formula	symmetry	system	theory	remark	result	expt.
Al5Sb4Bi	I-4m2, #119	neutral Al self-interstitial, 50-atom cell, from the pure elements	PBE	doubtful	E_form 1.82 eV	-
GeSi5N8	Pm	neutral Si vacancy (site 4 of 5), 28-atom cell, from the pure elements	r2SCAN	-	E_form 11.84 eV	-
HfCoIrSi2 (110)	Cmme, #67	9.5 Å film	PBEsol	-	nearest-neighbor distance averaged over all atoms 2.348 Å; geometric slab thickness excluding atomic radii 8.364 Å; closest atom–atom distance 2.171 Å	-
LiZn3 (0001)	P63/mmc, #194	8.6 Å film	PBEsol	-	density of electronic states g(E) within roughly 0.2 eV on either side of the Fermi level 0.287 states/eV per atom	-
CaAu2O4	I41/a	-	PBEsol	-	highest Γ-point phonon frequency of the simulation cell 622.6 cm⁻¹	-
BaZn2As2 (010)	Pnma, #62	8.4 Å film	revPBE+D3(BJ)	-	calculated Eg 0.84 eV	bulk BaZn2As2 (tetragonal ThCr2Si2-type (beta), I4/mmm): band gap = 0.23 eV (ceramic, four-probe dc conductivity)
MgZn3O4	Amm2, #38	neutral Zn vacancy defect (site 2 of 2), 32-atom cell	PBEsol	-	calculated widest DOS gap near the Fermi level EF 1.288 eV; calculated HOMO-LUMO energy gap ΔEHL 0.000 eV	Mg0.25Zn0.75O (alloy, wurtzite, P63mc): band gap = 3.8 eV (film, 300 K, optical absorption)
BaHCl	-	(100) film, about 9 Å thick	HSE06@PBE	-	ionization energy 5.57 eV	-